DFT results

As measured, FeSb2S4 (Pnma) at ambient pressure has a volume of 21.77 Å³/atom (diffraction). PBEsol predicts that FeSb2S4 (Pnma) (external pressure of 3 GPa) (remark: doubtful) has a cell volume per atom of 18.1 Å^3/atom.
LAK predicts that CrTiHfN3 (P3m1) (+2% equibiaxial strain in (0001)) (remark: doubtful) has a computed E_gap of 0.00 eV.
GFN1-xTB (tight binding) predicts that Ga3AlP3As (Cm) (-1.5% uniaxial deformation along [010]) has a strain energy per atom of 1.569 meV per atom and a uniaxial stress σ (positive in tension) of -1.526 GPa.
SevenNet-l3i5 (machine-learned potential) predicts that LaTaO2Te2 (R-3m) has a Hill-averaged shear modulus GH of 28.90 GPa, a VRH Young's modulus of 79.80 GPa, a C11 of 148.0 GPa, a C12 of 88.93 GPa, a C13 of 88.59 GPa and a C33 of 178.2 GPa.
PET-MAD-S 1.6 (machine-learned potential) predicts that Pb3HgS4 (R-3m) has a cell volume per atom of 25.3 Å^3/atom.
MACE-MPA-0 (machine-learned potential) gives NbCrSe2 (P-6m2) (+2% equibiaxial strain in (10-10)) (remark: not the ground state) a cell volume per atom of 23.0 Å^3/atom.
vdW-DF-C09 predicts that HfTaNbC3 (P-3m1) (P-3m1 ordered phase, 33% dissimilar pairs) has a density of states within about 0.4 eV of the Fermi energy of 0.301 states/eV per atom.
PBE predicts that HfSi5C3Ge3 (P3m1) has a density of states within about 0.4 eV of the Fermi energy of 0.287 states/eV per atom.
PBEsol gives Ge5Sn (I-4m2) (+0.75% uniaxial deformation along [001]) a unit-cell parameter a of 4.110 Å, a c-axis length of 17.66 Å, a mass density of 5.365 g cm⁻³, a mean nearest-neighbor separation of 2.508 Å, a shortest center-to-vertex distance in the Sn coordination polyhedron of 2.609 Å and a largest Sn–ligand distance in the first coordination shell of 2.609 Å.
PET-OMAD-S (machine-learned potential) gives ZrTa2N3 (P-3m1) a lowest ω_opt(Γ) (< 0 if imaginary) of 102.3 cm-1.
PBE gives Mn3Co2Pt5 (P2/m) ([001], [010] shear strain component = +1.12%) a mean nearest-neighbor separation of 2.664 Å, a shortest center-to-vertex distance in the Pt coordination polyhedron of 2.666 Å and a largest Pt–ligand distance in the first coordination shell of 2.904 Å.
r2SCAN predicts that NaLiS2 (P3m1) has a formation energy per atom of -1.02 eV per atom.